Calculations on InYAs2N4 [P-4m2] with PET-OMAD-S (machine-learned potential) (remark: without LO-TO splitting) yield a highest optical phonon frequency at Γ of 581 cm-1. Calculations on the zinc indium gallium oxide Zn3InGaO6 [No. 160] with DFT (LDA) yield a mean atomic volume of 11.5 Å³ per atom. Calculations on PdAs2O6 [No. 162] with PET-OMat-S (machine-learned potential) yield a C44 of 41.68 GPa, a Poisson's ratio (Voigt–Reuss–Hill average) of 0.298, a vL (polycrystal) of 6.078 km/s, a shear sound speed (polycrystalline) of 3.260 km/s and a Debye temperature from elastic constants of 485.8 K. With DFT-r2SCAN, we obtain for a freestanding sheet of In2TeSe a lowest ω_opt(Γ) (< 0 if imaginary) of 35.74 cm-1. Calculations on AgCuBr2 [R3m] (+0.75% uniaxial strain along [0001]) with revPBE yield a calculated minimum direct band gap of 0.716 eV. Calculations on the potassium fluoride KF [No. 225] ([001] axis strained uniaxially by +2%) with PBE+D3(BJ) (remark: doubtful) yield a directional harmonic mean hole mass ⟨1/mh*⟩⁻¹ of 2.795 m_0. Calculations on the sodium silver iodide Na2AgI3 [No. 164] with DFT-PBEsol yield a lowest ω_opt(Γ) (< 0 if imaginary) of 40.23 cm-1. When GaSb (F-43m) is measured, the shear modulus is 34 GPa (polycrystal, 298 K), the Young's modulus is 85 GPa (polycrystal, 298 K), the C11 is 88.4 GPa (cubic, single crystal), the C12 is 40.4 GPa (cubic, 298 K), the C44 is 43.2 GPa (300 K) and the Poisson's ratio is 0.248 (isotropic average of measured elastic constants). Calculations on zinc blende GaSb [No. 216] with DFT-PBE yield a Hill shear modulus of 28.36 GPa, a modulus of elasticity (Hill average) of 69.69 GPa, a C11 of 69.87 GPa, a C12 of 29.26 GPa, a C44 of 35.47 GPa and a Poisson's ratio (Voigt–Reuss–Hill average) of 0.229. Calculations on the indium gallium arsenide In3Ga5As8 [No. 6] with DFT-PBEsol yield a volumetric mass density of 5.435 g/cm³, a mean nearest-neighbour distance of 2.484 Å, an a-axis length of 6.761 Å, a unit-cell edge length b of 8.206 Å, a c of 7.117 Å and a β (conventional cell) of 90.00 °. With DFT-PBEsol, we obtain for the rubidium silver indium bromide Rb2AgInBr6 [No. 225] (-2.4% isotropic strain within the (001) plane) a volumetric mass density of 4.664 g/cm³, a mean nearest-neighbour distance of 2.877 Å, a distance from bromine to the closest atom in its first coordination shell of 2.643 Å, a largest Br–ligand distance in the first coordination shell of 2.836 Å and a strain perpendicular to the (001) plane of 1.982 %. Calculations on the lead bismuth tantalum oxide Pb2BiTaO6 [No. 123] (12 GPa) with DFT-PBE yield an a-axis length of 4.152 Å, a c of 8.338 Å, a volumetric mass density of 10.40 g/cm³, a mean nearest-neighbour distance of 2.200 Å, a distance from bismuth to the closest atom in its first coordination shell of 2.076 Å and a largest Bi–ligand distance in the first coordination shell of 2.247 Å. Calculations on Mn2PI [No. 8] with DFT-HSE06 yield a calculated band gap Eg of 1.88 eV. With MACE-MPA-0+D3(BJ) (machine-learned potential), we obtain for Mo4S3Se5 [No. 156] (-1.6% isotropic strain within the (0001) plane) a strain energy Es of 8.516 meV atom⁻¹ and an average of the two in-plane principal stresses (tension taken as positive) of -4.552 GPa. Calculations on Hf3TiO8 [Cmmm] with DFT-HSE06 yield a calculated band gap Eg of 4.32 eV. With DFT-PBEsol, we obtain for ScTaO4 [Cmc21] (at 12 GPa) a mean atomic volume of 11.4 Å³ per atom. With DFT-HSE06, we obtain for Cd3SSeTe [No. 156] a calculated band gap Eg of 0.83 eV. Calculations on Si3GeSn2 [No. 44] (-1% isotropic strain within the (001) plane) with GFN1-xTB (tight binding) yield a mean atomic volume of 25.3 Å³ per atom. With DFT-PBEsol, we obtain for Ga2Al2PAs3 [No. 8] ([100] axis strained uniaxially by +1%) an electron effective mass m* of 0.08 m_0. Calculations on a sheet of ZrSSe with DFT-PBEsol yield an ionization potential of 5.83 eV. Calculations on SnSiO4 [Cc] (-1.5% uniaxial strain along [100]) with DFT-PBE yield a calculated band gap Eg of 2.79 eV. Measurements on HfAl3 (I4/mmm) find a band gap of 0 eV (metallic, no gap). Calculations on D023 HfAl3 [No. 139] with TPSS yield a calculated band gap Eg of 0.00 eV. Calculations on the indium gallium zinc oxide InGaZnO4 [No. 160] ((0001) in-plane biaxial strain of +2%, no out-of-plane cell relaxation) with PET-MAD-S 1.6 (machine-learned potential) yield a strain energy Es of 10.92 meV atom⁻¹ and an average of the two in-plane principal stresses (tension taken as positive) of 7.181 GPa. Calculations on Fe2RuPd2Ni3 intermetallic [No. 25] ((010) in-plane biaxial strain of +1.5%, no out-of-plane cell relaxation) with PW91 yield a magnetic moment per atom of 1.24 μB per atom. Calculations on WTeO6 [No. 148] with PBE0@PBE yield a calculated minimum direct band gap of 4.568 eV.